formula & symmetry & system & method & remark & result & experimental value \\
\hline
siderite (ferrous carbonate) & R-3c, No. 167 & - & r2SCAN+U & - & spin moment per Fe atom 3.50 μB & ordered moment = 5 μB (calcite type, for Fe, neutron diffraction) \\
double perovskite Cs2NaFeCl6 & Fm-3m & on the r2SCAN+U+rVV10 structure & PBEsol with its own U and V & - & spin moment per Fe atom 4.01 μB & ordered moment = 3.4 μB (for Fe, 1.5 K, neutron powder diffraction) \\
NaFeO2 & Pna21 & - & revPBE & - & spin moment per Fe atom 3.29 μB & ordered moment = 4.2 μB (β, for Fe, 290 K) \\
Fe4O5 & Cmcm, No. 63 & - & revTPSS & - & spin moment per Fe atom 3.53 μB; spin moment per O atom 0.18 μB & - \\
tetragonal iron(II) telluride & - & - & rev-vdW-DF2 & - & spin moment per Fe atom 2.06 μB & ordered moment = 2 μB (for Fe, approximate value, slight excess Fe, neutron diffraction) \\
cubanite (CuFe2S3) & Pnma & - & PBE0 & - & spin moment per Fe atom 3.56 μB & ordered moment = 3.2 μB (for Fe, roughly) \\
beta-iron(II) selenide & P4/nmm, No. 129 & - & RPBE & - & spin moment per Fe atom 2.38 μB & - \\
pyrite iron(II) disulfide & - & - & revTPSS & - & spin moment per Fe atom 0.00 μB & - \\
FeBr2 & P-3m1 & - & r2SCAN+D4 & - & spin moment per Fe atom 3.55 μB & ordered moment = 4.2 μB (for Fe, 4.2 K) \\
cadmium ferrite (CdFe2O4) & - & - & vdW-DF-cx & - & spin moment per Fe atom 3.57 μB & - \\
FeTe2O5Br & P2_1/c, No. 14 & - & PBE+U & - & spin moment per Fe atom 3.84 μB & ordered moment = 4.02 μB (single crystal, for Fe, amplitude of incommensurate modulated moment, combined 1.8 K and 5 K data, neutron diffraction) \\
BaFe2Se3 & Pnma & - & vdW-DF-cx & - & spin moment per Fe atom 2.22 μB & ordered moment = 2.8 μB (orthorhombic Pnma, powder, for Fe, neutron scattering) \\
triiron phosphide & I-4, No. 82 & - & vdW-DF-cx & - & spin moment per Fe atom 2.12 μB & ordered moment = 1.83 μB (for Fe, neutron diffraction) \\
CuFeSe2 & P-42m & - & HSE06 & - & spin moment per Fe atom 3.65 μB & - \\
β-iron disilicide & - & - & PBEsol & - & spin moment per Fe atom 0.00 μB & - \\
brunogeierite (iron orthogermanate) & - & - & BLYP & - & spin moment per Fe atom 3.42 μB & ordered moment = 3 μB (for Fe, give or take 0.1, in a non-coplanar order with six propagation vectors, by neutron diffraction, on a single crystal) \\
copper iron sulfide & I-42d, No. 122 & - & PBE+U & - & spin moment per Fe atom 3.26 μB & ordered moment = 3.85 μB (chalcopyrite, tetragonal, for Fe, powder neutron diffraction) \\
Fe2MnSi & Fm-3m & - & optB86b-vdW & - & spin moment per Fe atom 0.53 μB; spin moment per Mn atom 2.46 μB & ordered moment = 2.3 μB (L2_1 full Heusler, for Mn, neutron diffraction) \\
alpha-iron(III) oxide & R-3c, No. 167 & - & rev-vdW-DF2 & - & spin moment per Fe atom 3.24 μB & ordered moment = 5 μB (α, corundum, for Fe, approximate, neutron diffraction) \\
hexagonal iron germanide & - & - & BLYP & - & spin moment per Fe atom 1.58 μB & ordered moment = 1.7 μB (for Fe, roughly) \\
dicalcium ferrite & Pnma, No. 62 & - & vdW-DF2 & - & spin moment per Fe atom 3.48 μB & ordered moment = 4.5 μB (for Fe, 4.2 K) \\
mullite-type Bi2Fe4O9 & - & - & r2SCAN+D4 & - & spin moment per Fe atom 3.81 μB; spin moment per O atom 0.20 μB & ordered moment = 3.52 μB (single crystal, for Fe, 15 K, single-crystal neutron diffraction) \\
Fe2BP3O12 & P6_3/m, No. 176 & - & revPBE+D3 & D3 may have made this false & spin moment per Fe atom 3.77 μB & - \\
Sr-122 & I4/mmm, No. 139 & - & LAK & - & spin moment per Fe atom 3.12 μB & ordered moment = 1.01 μB (for Fe, in the slightly orthorhombic phase below 205 K, at 1.5 K, by neutron diffraction, on a powder) \\